Simulation summary

Compound; Symmetry; System; Method; Remark; Result; experimental value
ZrWS4; Cm; -; optB86b-vdW; -; atomic volume 19.6 Å^3/atom; -
Al3PAs2; I-4m2; -; DFT-HSE06; -; computed band gap 2.14 eV; -
CdPb3Se2STe; Cm; -; DFT-r2SCAN; -; atomic volume 31.9 Å^3/atom; -
Sc4CB; P2/m; -; DFT-HSE06; -; computed band gap 0.00 eV; -
chalcostibite CuSbS2; Pnma; (100) biaxial strain, ε = +1.2%; PET-OMat-S+D3(BJ) (machine-learned potential); -; "average κL at 300 K 2.945 W m-1 K-1; isotopically pure lattice thermal conductivity κ_pure at 300 K, averaged over x, y and z 2.955 W m-1 K-1"; unstrained CuSbS2 (Pnma): thermal conductivity = 1.5 W/(m K) (300 K)
TaAl; Immm; -; AM05; -; atomic volume 17.0 Å^3/atom; -
LiNaMoS4; I-4; -; DFT-r2SCAN; -; computed band gap 1.74 eV; -
Ta2S5; C2/c; -; PET-OMat-S (machine-learned potential); -; atomic volume 24.4 Å^3/atom; -
D019 Ti3Al; -; -; optB88-vdW; -; ΔHf -0.29 eV per atom; formation enthalpy = -100.4 kJ/mol (300 K)
Sr5CaAg4Zn2; C2/m; -; PET-OMAD-S (machine-learned potential); -; bulk modulus B0 31 GPa; -
Ga2S2Te; Cc; ε = +3% along [100], all other strain components zero; DFT-PBEsol; -; lowest optical phonon frequency at Γ (imaginary shown as negative) 50.31 cm-1; -
ScZrZn; P4/nmm; -; DFT-PBEsol; -; atomic volume 19.8 Å^3/atom; -
cubic perovskite CsVF3; -; -; PBEsol+D3(BJ)-ATM; -; total magnetic moment per atom 0.00 μB per atom; -
AlB4N5; I-4m2; +1% uniaxial strain along [110]; DFT-r2SCAN; -; atomic volume 6.7 Å^3/atom; -
Ca2RhCuN; P4/mmm; -; SG4; -; DOS near EF (about ±0.2 eV) 0.412 states/eV per atom; -
GaB3N4; P-43m; -; TPSS; -; electron band mass 0.49 m₀; -
Mg4Cd2TeSe5; P1; -; DFT-PBEsol; -; "harmonic mean of the directional hole effective masses 0.401 m₀; Voigt–Reuss–Hill shear modulus 14.47 GPa; VRH-averaged elastic modulus E 39.33 GPa; highest Gamma-point phonon wavenumber of the calculated cell 291.5 cm-1; ΔE_mix vs. Cc Mg2CdTe3 and Cc Mg2CdSe3 9.392 meV atom⁻¹; VRH Poisson's ratio 0.359"; -
W5MoN6; P-6m2; -; MACE-MPA-0 (machine-learned potential); -; lowest optical phonon frequency at Γ (imaginary shown as negative) 61.56 cm-1; -
BeHgS2; Cm; -; PET-OMat-S (machine-learned potential); -; atomic volume 19.7 Å^3/atom; -
BaZn2Bi2; Fmmm; -; DFT-HSE06; -; atomic volume 28.6 Å^3/atom; -
Sn2SiN4; P21/m; -; DFT-r2SCAN; -; atomic volume 14.4 Å^3/atom; -
Li2Be2PAs; P4mm; -; PET-OMAD-S (machine-learned potential); -; lowest optical phonon frequency at Γ (imaginary shown as negative) 157.4 cm-1; -
CuGaSn; Fmmm; -; DFT-r2SCAN; -; "lattice parameter a 5.262 angstrom; b-axis length 8.997 angstrom; lattice constant c 9.085 angstrom; density 7.782 g/cm³; avg. NN distance rNN 2.703 angstrom"; -
Sc3C2; R-3m; -; HISS; doubtful: it includes the strain energy of another functional's geometry; relative energy E_rel (reference: P-3m1 structure) 7.19 meV atom⁻¹; -